DFT results

Compound  Symmetry  Case  Method  Remark  Result  observed
Sr2TiN2Br2  I4/mmm  -  GGA-PBE  -  atomic volume 21.3 Å3/atom  -
zinc-blende AlP  F-43m  -  GGA-PBE  without LO-TO splitting  maximum zone-center phonon frequency (no LO-TO splitting) 426 cm-1  zone-centre TO phonon = 439.4 cm⁻¹ (zincblende, single crystal)
Ba2RuSnO6  No. 123  -0.5% biaxial strain in the (001) plane  GGA-PBEsol  -  atomic volume 13.2 Å3/atom  -
CuFeCl4  -  2D sheet, +1% biaxial strain in its plane  GGA-PBEsol  -  mean nearest-neighbour (NN) spacing 2.379 angstrom; separation of the outermost nuclei along the surface normal 2.862 angstrom; minimum distance from Fe to its nearest neighbors 2.399 angstrom; longest Fe–X distance (X = first-shell neighbor) 2.433 angstrom  -
NbAs2  I4/mmm  -  GGA-PBEsol  -  average DOS within approximately ±0.2 eV of the Fermi level 0.454 states/eV per atom; average Fermi velocity 8.176 10⁵ m/s  -
Mg  Im-3m  -  GGA-PBEsol  -  atomic volume 22.5 Å3/atom  Mg (P63/mmc): volume = 23.79 Å³/atom (diffraction)
anatase TiO2  -  -  LDA  -  atomic volume 11.0 Å3/atom  volume = 11.17 Å³/atom (diffraction)
RbO  No. 189  on the lattice of KO  GGA-PBEsol  -  lowest q = 0 optical phonon frequency ν_opt (minus sign if imaginary) 54.75 cm-1; ε_∞ (isotropic average) 3.033; static refractive index n(0) averaged over directions 1.742; linear birefringence (e-ray index minus o-ray index) 0.068  -
ordered In0.125Ga0.875N  No. 35  -  MACE-MPA-0 (machine-learned potential)  doubtful: it includes the strain energy of another functional's geometry  E_form -0.21 eV atom⁻¹  -
ordered Hf0.5Ti0.5Si  No. 26  -2.4% uniaxial strain along [100]  CHGNet 0.3.0 (machine-learned potential)  -  strain energy 1.870 meV/atom; uniaxial tensile stress (negative in compression) -1.782 GPa  -
TaVN2  P-6m2  -  SCAN  doubtful  average DOS within approximately ±0.2 eV of the Fermi level 0.066 states/eV per atom  -
InF3  No. 62  -  GGA-PBE  -  effective mass of electrons 0.37 m_0  -
AgSnN  No. 186  -  r²SCAN  -  atomic volume 16.4 Å3/atom  -
OsFeSb3As  No. 6  -  GGA-PBEsol  -  E_form -0.09 eV atom⁻¹  -
rock-salt BaSe  -  -  r²SCAN  -  atomic volume 36.7 Å3/atom  volume = 35.94 Å³/atom (diffraction)
Nb7Co6 mu phase  -  +1.5% biaxial strain in the (0001) plane, other dimensions held  PET-OMat-S (machine-learned potential)  -  strain energy 8.270 meV/atom; mean in-plane stress σ_∥ (positive = tensile) 5.975 GPa  -
InGaAl4Sb6  No. 156  -  PET-OMat-S (machine-learned potential)  -  elastic stiffness constant C44 22.82 GPa  -
ordered In0.5Ga0.5S0.25Se0.75  No. 156  at 1 GPa  r2SCAN+D3(BJ)  -  lattice parameter a 3.816 angstrom; c-axis length 16.06 angstrom; ρ 5.230 g/cm3; mean nearest-neighbour (NN) spacing 2.509 angstrom; minimum distance from Se to its nearest neighbors 2.471 angstrom; longest Se–X distance (X = first-shell neighbor) 2.596 angstrom  -
TiAgCoAl  No. 47  on the lattice of TiRhCoAl  GGA-PBEsol  -  net spin moment 0.00 Bohr magnetons per atom  -
rutile HfO2  No. 136  -  SCAN  doubtful: it includes the strain energy of another functional's geometry  E_form -3.88 eV atom⁻¹  HfO2 (monoclinic, P21/c): formation enthalpy = -1145 kJ/mol, or -3.956 eV/atom
VTi3Si8  No. 25  -  PET-OMAD-S (machine-learned potential)  -  E_form -0.61 eV atom⁻¹  -
Ru3Rh  No. 221  +2% biaxial strain in the (110) plane  GGA-PBEsol  -  atomic volume 13.8 Å3/atom  -
Al3As2Sb  I-4m2  -  LDA  -  theoretical energy gap 1.09 eV  -
Ti4CrN5  No. 71  -  GGA-PBEsol  -  average DOS within approximately ±0.2 eV of the Fermi level 0.420 states/eV per atom; degree of spin polarisation around E_F -2.11 %; largest local magnetic moment (spin contribution) 2.066 μ_B  -